Compound  Symmetry  Functional  Remark  Formation enthalpy [eV/atom]  experimental value
CsVBr6  F-43m  PBEsol  -  -1.10  -
C15 ZrCo2  Fd-3m  LDA  doubtful: it includes the strain energy of another functional's geometry  -0.42  formation enthalpy = -107 kJ/mol, or -0.371 eV/atom (298 K, direct synthesis calorimetry)
Li2BaGeSSe3  P1  HSE06  -  -1.32  -
Co4Ti6Si3Ge3  Amm2  BEEF-vdW  doubtful: it includes the strain energy of another functional's geometry  -0.61  -
Rb2KCs3Se6  Imm2  PBEsol  -  -0.91  -
ScIrNiGa  P63mc  PBEsol  -  -0.63  -
Pt7Co  I4/mmm  PET-OMat-S (machine-learned potential)  -  -0.05  -
molybdenum monocarbide (MoC)  F-43m  MS2  -  0.60  MoC (phase not stated): formation enthalpy = -2 kcal/mol (298 K)
CaMg2Ge2  I4/mmm  OFR2  -  -0.45  -
VZrPtSe6  P3m1  rev-vdW-DF2  -  -0.78  -
GaNiRhLi  F-43m  RPA@r2SCAN  doubtful: it includes the strain energy of another functional's geometry  -0.47  -
Ni3GaC  Pm-3m  MACE-MPA-0 (machine-learned potential)  -  -0.09  -